DFT results

[HSE] In4GeO8 (C2/m): computed min. direct gap = 2.990 eV
[GGA-PBEsol] EuAl2GaSi (I4mm) (remark: without LO-TO splitting): highest-frequency Γ mode without LO–TO splitting = 339 cm^-1
[Stillinger-Weber (force field)] Hg2Cd2SSe3 (Pm, no. 6): shear modulus (VRH average) = 26.07 GPa, polycrystalline Young's modulus (Hill) = 67.59 GPa, highest Gamma-point phonon wavenumber of the calculated cell = 343.1 cm^-1, alloy formation enthalpy from the Pm parent compounds Cd4SSe3 and Hg4SSe3 = 0.007 meV per atom, polycrystalline Poisson's ratio ν (Hill average) = 0.296, polycrystalline longitudinal sound velocity = 3.628 km s⁻¹
[PBEsol+SOC] AuCu (Pm-3m): computed bandgap energy = 0.00 eV
[GGA-PBEsol] AlSr2O3H (I4mm, no. 107): E_f = -2.51 eV/atom
[GGA-PBEsol] Al6GaBN8 (P-4m2, no. 115), ε_biax = -1% in the (001) plane (remark: without LO-TO splitting): highest-frequency Γ mode without LO–TO splitting = 825 cm^-1
[HISS] Cd2MnI6 (P-31m), on the lattice of Ca2MnI6: largest local spin magnetic moment μ_spin = 4.769 μ_B
[r²SCAN] Hg2InAlI4 (P1), +1.5% biaxial strain in the (001) plane: volume per atom = 41.4 Å^3/atom
[r²SCAN] Ti4MgCaO8 (Amm2, no. 38): computed bandgap energy = 0.00 eV
[r²SCAN] PtLaAsO6 (P312, no. 149), constrained to the LaPtSbO6 lattice (remark: without LO-TO splitting): highest-frequency Γ mode without LO–TO splitting = 667 cm^-1
[GGA-PBEsol] Sc4AlN5 (I4/m) (remark: without LO-TO splitting): highest-frequency Γ mode without LO–TO splitting = 593 cm^-1
[GGA-PBEsol] CoLaP (I41md, no. 109) (remark: without LO-TO splitting): highest-frequency Γ mode without LO–TO splitting = 324 cm^-1
[DFT-LDA] Pt2Mo5Nb (P-4m2, no. 115) (remark: doubtful: it includes the strain energy of another functional's geometry): E_f = -0.16 eV/atom
[SG4] Cd4CsP2As (P4/mmm, no. 123): elastic stiffness c13 = 15.88 GPa, elastic stiffness c33 = 42.09 GPa, elastic stiffness c44 = 11.84 GPa, polycrystalline Poisson's ratio ν (Hill average) = 0.267, polycrystalline longitudinal sound velocity = 3.093 km s⁻¹, polycrystalline transverse sound velocity = 1.743 km s⁻¹
[HSE] AlZn3Ni4 (I4/mmm, no. 139): volume per atom = 11.8 Å^3/atom
[HSE] chalcopyrite InCuS2 (I-42d, no. 122), ε_biax = -3% in the (001) plane: computed bandgap energy = 1.19 eV; vs experiment: unstrained InCuS2 (chalcopyrite, I-42d): band gap = 1.53 eV (300 K)
[DD-RSH-CAM] LuHfNbO6 (P-31c): computed min. direct gap = 6.438 eV
[PET-MAD-S 1.6 (machine-learned potential)] NiBa3O4 (I4/mmm, no. 139): lowest Γ-point phonon frequency excluding acoustic modes (imaginary reported as negative) = -53.09 cm^-1
[PET-MAD-S 1.6 (machine-learned potential)] LiAgAl2S4 (I-4): bulk modulus K = 54 GPa
[SevenNet-0+D3(BJ) (machine-learned potential)] CsRbLiSb (P21/m) (remark: doubtful: it relaxed to a cell whose proportions differ from the given one's by over 8%): lowest Γ-point phonon frequency excluding acoustic modes (imaginary reported as negative) = 34.79 cm^-1
[PET-OMat-S (machine-learned potential)] Ni3Ba (R-3m, no. 166), ε_[0001] = -2%, uniaxial: lowest Γ-point phonon frequency excluding acoustic modes (imaginary reported as negative) = 50.25 cm^-1
[SCAN] Ni2ZrMg (Fm-3m, no. 225): E_f = -0.38 eV/atom
[GW (G₀W₀@r2SCAN)] Zn2Cd2Be3S7 (R3m, no. 160): computed min. direct gap = 3.030 eV
[DFT-LDA] MgPd5 (Cmmm, no. 65): computed bandgap energy = 0.00 eV
[r2SCAN+D3(BJ)-ATM] AlPO4 (P21, no. 4), ε_biax = +2.4% in the (001) plane: volume per atom = 15.4 Å^3/atom; vs experiment: unstrained AlPO4 (P3121): volume = 12.86 Å³/atom (diffraction)
[HISS] L12 Ni3Mn, ε_[001] = +1%, uniaxial: volume per atom = 11.6 Å^3/atom; vs experiment: unstrained Ni3Mn (Pm-3m): volume = 11.60 Å³/atom (diffraction)
[r2SCAN+SOC] Ga3La2Ba (P4/mmm, no. 123): volume per atom = 29.0 Å^3/atom
[HSE] GaAgNiSr (R3m, no. 160), constrained to the SrNiCuGa lattice: density of states within about 0.2 eV of the Fermi energy = 0.457 states/eV per atom, average Fermi velocity = 7.130 10⁵ m/s
[r²SCAN] Sr2Bi2O7 (Imma), +0.5% biaxial strain in the (010) plane: strain energy per atom = 0.467 meV per atom, ⟨σ∥⟩ (tension positive) = 0.986 GPa
[GGA-PBEsol] MnHg4Se2Te3 (Imm2, no. 44) (remark: not the ground state): lowest Γ-point phonon frequency excluding acoustic modes (imaginary reported as negative) = 17.01 cm^-1
[r2SCAN+D4] Ga2AsSb (Cm, no. 8), ε_[100] = +1.5%, uniaxial: computed bandgap energy = 0.38 eV; vs experiment: unstrained GaAs0.5Sb0.5 (alloy, F-43m): band gap = 0.81 eV
[DFT-LDA] AgNCO (P21/m, no. 11), ε_biax = +2% in the (001) plane (remark: without LO-TO splitting): highest-frequency Γ mode without LO–TO splitting = 2270 cm^-1; vs experiment: unstrained AgNCO (P21/m): highest zone-centre phonon = 2152 cm⁻¹ (powder, FT-IR absorption)